We ran DFT (r2SCAN) on barium strontium hafnium oxide (BaSr2Hf3O9) (space group P4/mmm) and found that its lattice constant a is 4.138 Å and its lattice constant c is 12.41 Å.

When Cd replacing In (site 1 of 2) in gold copper indium telluride (AuCuIn2Te4) (space group I-4) (10% Cd substitution) is calculated with DFT (r2SCAN), the lattice constant a is 6.325 Å, the lattice constant c is 12.66 Å, the mean distance from the doped site to its 4 nearest neighbours is 2.833 Å and the change in volume per atom is -0.395 %.

We ran DFT (r2SCAN) on Zn replacing Ga (site 2 of 4) in InGa2AsSb2 (space group P3m1) (on 1 of 12 sublattice sites) and found that its lattice constant a is 4.294 Å, its lattice constant c is 21.53 Å, its mean distance from the doped site to its 4 nearest neighbours is 2.617 Å and its change in volume per atom is -0.508 %.

When MgZrF6 (space group Fm-3m) is calculated with DFT (r2SCAN), the lattice constant a is 7.980 Å.

We ran DFT (r2SCAN) on RbCuFCl2 (space group I4/mcm) and found that its lattice constant a is 7.439 Å and its lattice constant c is 7.795 Å.

When Cd replacing Mg in intermetallic Mg2AuAg (space group Fm-3m) (on 1 of 16 sublattice sites) is calculated with DFT (r2SCAN), the lattice constant a is 6.569 Å, the mean distance from the doped site to its 8 nearest neighbours is 2.888 Å and the change in volume per atom is 0.394 %.

When Ni substituting for Cr in HfCrAl6 (space group P4/mmm) (1 in 4) is calculated with DFT (r2SCAN), the lattice constant a is 3.878 Å, the lattice constant c is 8.342 Å, the mean distance from the doped site to its 12 nearest neighbours is 2.762 Å and the change in volume per atom is -1.123 %.

We ran r2SCAN+D3(BJ) on Br substituting for Se (next to 3 In) in In3GaSe2S2 (space group Pm) (25% Br) and found that its lattice constant a is 6.732 Å, its lattice constant b is 3.866 Å, its lattice constant c is 8.570 Å, its mean distance from the doped site to its 3 nearest neighbours is 2.856 Å and its change in volume per atom is 0.832 %.

We ran DFT (r2SCAN) on intermetallic Ca2IrPd3Ga4 (space group P-4m2) and found that its lattice constant a is 4.255 Å and its lattice constant c is 10.26 Å.

We ran DFT (r2SCAN) on Li substituting for Ni in wolframite-type NiMoO4 (space group P2/c) (12.5% Li) (remark: not the ground state) and found that its lattice constant a is 4.563 Å, its lattice constant b is 5.655 Å, its lattice constant c is 4.851 Å, its mean distance from the doped site to its 6 nearest neighbours is 2.098 Å and its change in volume per atom is -0.529 %.

When Ag substituting for Bi in rhombohedral BiFeO3 (space group R3c) (1 in 6) is calculated with DFT (r2SCAN), the lattice constant a is 5.550 Å, the lattice constant c is 13.60 Å, the mean distance from the doped site to its 6 nearest neighbours is 2.529 Å and the change in volume per atom is -3.356 %.

When vanadium replacing Au in A15 Ta3Au (space group Pm-3n) (25% V substitution) is calculated with DFT (r2SCAN), the lattice constant a is 5.201 Å, the mean distance from the doped site to its 12 nearest neighbours is 2.817 Å and the change in volume per atom is -0.549 %.

We ran DFT (r2SCAN) on Cr replacing Pt in A15 Nb3Pt (space group Pm-3n) (on 1 of 8 sublattice sites) and found that its lattice constant a is 5.164 Å, its mean distance from the doped site to its 12 nearest neighbours is 2.840 Å and its change in volume per atom is -0.405 %.

We ran r2SCAN+rVV10 on tantalum molybdenum selenide (TaMo3Se8) (space group Pm) and found that its lattice constant a is 6.705 Å, its lattice constant b is 3.354 Å and its lattice constant c is 11.61 Å.

We ran DFT (r2SCAN) on Ni replacing Pt in intermetallic Sc4PtAu2Zn (space group R-3m) (on 1 of 4 sublattice sites) and found that its lattice constant a is 4.724 Å, its lattice constant c is 23.17 Å, its mean distance from the doped site to its 8 nearest neighbours is 2.825 Å and its change in volume per atom is -0.689 %.

We ran DFT (r2SCAN) on Te replacing P (site 3 of 4) in ordered InP0.5As0.5 (space group P3m1) (on 1 of 12 sublattice sites) and found that its lattice constant a is 4.278 Å, its lattice constant c is 27.91 Å, its mean distance from the doped site to its 4 nearest neighbours is 2.897 Å and its change in volume per atom is 2.025 %.

When Be replacing Al in C54 RuAl2 (on 1 of 32 sublattice sites) is calculated with DFT (r2SCAN), the lattice constant a is 4.687 Å, the lattice constant b is 7.950 Å, the lattice constant c is 8.785 Å, the mean distance from the doped site to its 10 nearest neighbours is 2.588 Å and the change in volume per atom is -0.771 %.

When TaO2F (space group Imma) is calculated with DFT (r2SCAN), the lattice constant a is 5.615 Å, the lattice constant b is 7.666 Å and the lattice constant c is 5.638 Å.

When Al replacing In in wolframite InNbO4 (25% Al substitution) is calculated with hybrid DFT (HSE06), the lattice constant a is 4.743 Å, the lattice constant b is 5.722 Å, the lattice constant c is 5.080 Å, the mean distance from the doped site to its 6 nearest neighbours is 1.984 Å and the change in volume per atom is -4.332 %.

When wadsleyite (Mg2SiO4) (space group Imma) is calculated with DFT (r2SCAN), the lattice constant a is 5.694 Å, the lattice constant b is 11.43 Å and the lattice constant c is 8.232 Å. When it is measured, a = 5.692, b = 11.46, c = 8.253 Å (diffraction, on the paper's own axes).

We ran DFT (r2SCAN) on Au substituting for Rh in BaRh3B2 (space group P6/mmm) (1 in 18) and found that its lattice constant a is 5.764 Å, its lattice constant c is 2.968 Å, its mean distance from the doped site to its 4 nearest neighbours is 2.322 Å and its change in volume per atom is 1.032 %.

We ran DFT (r2SCAN) on Ta replacing W in intermetallic VWCr2 (space group P4/mmm) (on 1 of 8 sublattice sites) and found that its lattice constant a is 4.188 Å, its lattice constant c is 2.970 Å, its mean distance from the doped site to its 8 nearest neighbours is 2.589 Å and its change in volume per atom is 0.471 %.

We ran DFT (r2SCAN) on magnesium titanium oxide (MgTi4O8) (space group F-43m) and found that its lattice constant a is 8.420 Å, its density is 3.825 g/cm³, its mean distance to the nearest neighbour is 1.968 Å and its shortest distance between two atoms is 1.955 Å.

When Se replacing Sb (site 3 of 3) in Ga6AlAs4Sb3 (space group Cm) (on 1 of 9 sublattice sites) is calculated with DFT (r2SCAN), the lattice constant a is 7.193 Å, the lattice constant b is 4.156 Å, the lattice constant c is 23.83 Å, the mean distance from the doped site to its 4 nearest neighbours is 2.578 Å and the change in volume per atom is -0.158 %.

We ran DFT (r2SCAN) on Sr2N2Cl (space group C2/c) and found that its lattice constant a is 14.65 Å, its lattice constant b is 4.104 Å and its lattice constant c is 6.782 Å.

When Hf replacing Y (8-fold site) in yttrium silicide (Y5Si3) (space group P63/mcm) (on 1 of 20 sublattice sites) is calculated with DFT (r2SCAN), the lattice constant a is 8.423 Å, the lattice constant c is 6.343 Å, the mean distance from the doped site to its 8 nearest neighbours is 2.977 Å and the change in volume per atom is -1.645 %.

When Ga6AlAs5Sb2 (space group R3m) is calculated with DFT (r2SCAN), the lattice constant a is 4.110 Å and the lattice constant c is 70.50 Å.

When Mg replacing Na in cesium sodium cobalt fluoride (Cs2NaCoF6) (space group R-3m) (on 1 of 4 sublattice sites) is calculated with DFT (r2SCAN), the lattice constant a is 6.209 Å, the lattice constant c is 29.90 Å, the mean distance from the doped site to its 6 nearest neighbours is 2.043 Å and the change in volume per atom is -1.915 %.

We ran DFT (r2SCAN) on Mn substituting for Mo (12-fold site) in Mo3Al8 (space group C2/m) (1 in 9) and found that its lattice constant a is 9.145 Å, its lattice constant b is 3.638 Å, its lattice constant c is 10.02 Å, its mean distance from the doped site to its 12 nearest neighbours is 2.746 Å and its change in volume per atom is -0.428 %.

We ran hybrid DFT (HSE06) on Si replacing C (site 1 of 2) in NaLa2C3O9F (space group P-6m2) (on 1 of 9 sublattice sites) and found that its lattice constant a is 5.159 Å, its lattice constant c is 8.659 Å, its mean distance from the doped site to its 3 nearest neighbours is 1.561 Å and its change in volume per atom is 2.145 %.

When ordered GaAs0.5Sb0.5 (space group P21) is calculated with DFT (r2SCAN), the lattice constant a is 4.046 Å, the lattice constant b is 7.492 Å, the lattice constant c is 5.843 Å, the density is 6.636 g/cm³, the mean distance to the nearest neighbour is 2.658 Å and the β of the conventional cell is 108.2 °.

When gallium telluride (Ga2Te5) (space group I4/m) is calculated with DFT (r2SCAN), the lattice constant a is 8.150 Å and the lattice constant c is 6.919 Å. Experiment gives it a = 7.913, c = 6.848 Å (X-ray diffraction).